{"formula": "Pt4SiGe3", "sg": "Pm", "case": "-1% biaxial strain in the (100) plane", "xc": "GGA-PBEsol", "computed band gap [eV]": 0.00}
{"formula": "YC (yttrium monocarbide)", "sg": "#194", "xc": "HISS+SOC", "computed band gap [eV]": 0.00}
{"formula": "CdLaPS", "sg": "#166", "case": "constrained to the LaZnPS lattice", "xc": "r²SCAN", "computed band gap [eV]": 1.39}
{"formula": "Li2InNiF8", "sg": "Cmmm", "case": "at 3 GPa", "xc": "r²SCAN", "computed band gap [eV]": 1.01}
{"formula": "ordered Sr2Ir2GaSi0.5Ge0.5", "sg": "#107", "xc": "HSE", "computed band gap [eV]": 0.00}
{"formula": "intermetallic CaCuBi", "sg": "#216", "xc": "LDA (VWN)", "computed band gap [eV]": 0.00}
{"formula": "Bi2GeO5", "sg": "#36", "case": "+3% biaxial (001) strain at constant perpendicular cell length", "xc": "EV93", "computed band gap [eV]": 2.99, "observed": "Bi2GeO5 (orthorhombic, Cmc21): optical gap = 3.35 eV (powder, nanostructure, from absorption edge near 370 nm, nanosheet microflowers, UV-vis diffuse reflectance)"}
{"formula": "NbLi3S2Se2", "sg": "#9", "case": "Cc ordering, 53% unlike pairs", "xc": "PBE0", "remark": "doubtful: a label or description may not fit the structure that was computed", "computed band gap [eV]": 4.13}
{"formula": "PtZr2S4Se2", "sg": "#8", "xc": "r²SCAN+D3(BJ)", "computed band gap [eV]": 1.07}
{"formula": "MgGeAl2In2S8", "sg": "#8", "xc": "HSE", "computed band gap [eV]": 0.67}
{"formula": "C14H10Br2", "sg": "#14", "xc": "DFT-LDA", "computed band gap [eV]": 3.31}
{"formula": "ZnCu2Sr2O2S2", "sg": "#139", "xc": "HSE", "computed band gap [eV]": 2.25, "observed": "band gap = 2.5 eV"}
{"formula": "ordered In0.4Ga0.2Al0.4As", "sg": "#119", "xc": "B3LYP", "computed band gap [eV]": 1.61}
{"formula": "MoTi2S2Se4", "sg": "#156", "xc": "vdW-DF2", "remark": "doubtful: so small a gap may close between the k-points", "computed band gap [eV]": 0.06}
{"formula": "C14H8Se2", "sg": "P21/c", "xc": "GW (G0W0@PBEsol)", "computed band gap [eV]": 3.99}
{"formula": "intermetallic Fe2Rh2Pd3", "sg": "#160", "xc": "r²SCAN", "computed band gap [eV]": 0.00}
{"formula": "intermetallic NbIr", "sg": "#123", "case": "uniaxial strain ∥ [001]: +2%", "xc": "r²SCAN", "computed band gap [eV]": 0.00, "observed": "unstrained NbIr (phase not stated): band gap = 0 eV (a metal, no gap)"}
{"formula": "ordered InTe0.5Se0.25S0.25", "sg": "#160", "xc": "HSE06+D3(BJ)", "computed band gap [eV]": 0.85}
{"formula": "V2Nb2Ge3 (vanadium niobium germanide)", "sg": "#166", "xc": "GGA-PBEsol", "computed band gap [eV]": 0.00}
{"formula": "Sc8Co4SnSb3", "sg": "Cm", "xc": "r²SCAN", "computed band gap [eV]": 0.00}
{"formula": "ScB3N4", "sg": "Amm2", "xc": "DD-RSH-CAM", "computed band gap [eV]": 3.92}
{"formula": "VSn2PtSe8", "sg": "P3m1", "xc": "HSEsol", "computed band gap [eV]": 0.00}
{"formula": "intermetallic Ag2InBi3", "sg": "#38", "case": "(001) in-plane biaxial strain of +0.5%", "xc": "GGA-PBEsol", "computed band gap [eV]": 0.00}
{"formula": "LiNa2SbSe4", "sg": "#82", "xc": "HSE", "computed band gap [eV]": 2.16}